monoclinic C4 Ta1 W2 Zr1 in P2/m by PET-OMAD-S (machine-learned potential) -> average volume per atom 10.9 Å³/atom
tetragonal Nb5 Si3 in I4/mcm, uniaxially strained by -1.5% along [100] by HSE -> average volume per atom 15.8 Å³/atom; vs measured: unstrained Nb5 Si3 (I4/mcm): volume 16.03 Å³/atom (diffraction)
monoclinic S3 Sc5 Se1 Si1 in Cm, (010) plane strained biaxially by -3.6% by PET-OMat-S (machine-learned potential) -> average volume per atom 17.8 Å³/atom
monoclinic Ba1 P6 Pt1 in C2/m by GGA-PBEsol -> average volume per atom 21.8 Å³/atom
C3H5N3O4 in Cc, at 3 GPa by PET-MAD-S 1.6+D3(BJ) (machine-learned potential) -> average volume per atom 8.1 Å³/atom; vs measured: C3H5N3O4 (Cc) at ambient pressure: volume 9.47 Å³/atom (173 K, diffraction)
monoclinic Co3 Cu2 Nb4 Ni3 in Pm, (001) plane strained biaxially by -1.6% by r²SCAN -> average volume per atom 12.5 Å³/atom
orthorhombic Ge2 Pb5 Sn3 in Imm2, (010) plane strained biaxially by -1% by PET-MAD-S 1.6 (machine-learned potential) -> average volume per atom 35.4 Å³/atom
tetragonal C6 Np1 in P4/mmm by GGA-PBEsol (remark: not the ground state) -> average volume per atom 8.9 Å³/atom
monoclinic In2 S3 Sb2 Te3 in P2/m by rev-vdW-DF2 -> average volume per atom 27.5 Å³/atom
cubic Co3 Cr1 S4 in P4̄3m, (001) plane strained biaxially by +2% by r²SCAN -> average volume per atom 16.9 Å³/atom
orthorhombic Fe2 Mg1 O4 in Imma by GGA-PBEsol -> average volume per atom 10.1 Å³/atom; vs measured: Fe2 Mg1 O4 (P4122): volume 9.98 Å³/atom (diffraction)
trigonal C2 Si1 Ta1 in P3m1 by r²SCAN -> average volume per atom 12.3 Å³/atom